Computed values

| Formula | Space group | Case | Method | Remark | Result | expt. |
|---|---|---|---|---|---|---|
| NbScP$_2$Br$_2$ | Pm, monoclinic | - | PBE+D3(BJ) | - | heat of formation -0.91 eV per atom | - |
| wurtzite boron nitride | - | biaxially strained by +1.2% in the (0001) plane | non-SCC DFTB (tight binding) | without LO-TO splitting | highest optical phonon frequency at Γ 944 cm⁻¹ | unstrained BN (hexagonal, AA' stacking, P63/mmc): highest zone-centre phonon = 1367 cm⁻¹ (infrared spectroscopy) |
| K3Co2Cl7 | I4/mmm | - | DFT (PBE) | - | volume 25.1 Å³/atom | - |
| PdP2 | C2/c | - | DFT (PBEsol) | - | G$_{Hill}$ 62.28 GPa; VRH Young's modulus 160.1 GPa; Poisson's ratio (Voigt–Reuss–Hill average) 0.285; v$_L$ (polycrystal) 6.040 km/s; polycrystalline shear wave velocity 3.312 km/s | - |
| bismuth oxide | P$\bar{3}$m1, trigonal | at 4.5 gigapascals | PET-OMAD-S (machine-learned potential) | - | volume 14.6 Å³/atom | Bi2O3 (P-421c) at ambient pressure: volume = 16.88 Å³/atom (diffraction) |
| praseodymium(III) oxide | P$\bar{3}$m1, trigonal | - | r2SCAN meta-GGA | - | theoretical energy gap 0.29 eV | band gap = 3.5 eV (optical spectra) |
| KLaO$_2$ (potassium lanthanum oxide) | R$\bar{3}$m, rhombohedral | biaxially strained by +1.2% in the (10$\bar{1}$0) plane | DFT (PBE) | doubtful | hole eff. mass (directional harmonic avg.) 1.401 mₑ | - |
| NaFeTi$_2$O$_6$ (sodium iron titanium oxide) | P4mm, tetragonal | - | PBE+U | - | volume 13.3 Å³/atom | - |
| Sr2HfZrO6 | P4/mbm | - | LAK | doubtful: it includes the strain energy of another functional's geometry | ΔE relative to the I4/m configuration 0.267 meV/atom | - |
| Sn$_5$C$_3$Ge$_2$ | Imm2, orthorhombic | - | r2SCAN meta-GGA | - | theoretical energy gap 0.00 eV | - |
| Li$_2$AuIn intermetallic | F$\bar{4}$3m, cubic | at 5 gigapascals | DFT (PBE) | - | DOS within ~0.2 eV of E$_F$ 0.294 states/eV per atom; ⟨v$_F$⟩ 10.93 10⁵ m/s | - |
| GaAl2P3 | P3m1 | - | GW (G₀W₀@PBE) | - | theoretical energy gap 2.25 eV | - |
| MnCdTe2 | P-3m1 | - | DFT (PBEsol) | - | heat of formation -0.08 eV per atom | - |
| Sn2GeSi | P3m1 | +3% uniaxial strain along [0001] | DFT (PBE) | - | a-axis lattice constant 4.251 Å; lattice constant c 7.460 Å; mass per unit volume 4.810 g/cm3; avg. NN distance r$_{NN}$ 2.631 Å; shortest Ge–neighbor distance in the first coordination shell 2.562 Å; longest center-to-vertex distance in the Ge coordination polyhedron 2.738 Å | - |
| 4H-silicon carbide | - | biaxially strained by +3% in the (0001) plane | MACE-MPA-0 (machine-learned potential) | - | volume 11.2 Å³/atom | unstrained SiC (24-layer polytype, R3m): volume = 10.37 Å³/atom (diffraction) |
| Hf$_2$ZrO$_6$ (hafnium zirconium oxide) | P$\bar{3}$m1, trigonal | at 5 gigapascals | r2SCAN meta-GGA | - | theoretical energy gap 4.17 eV | - |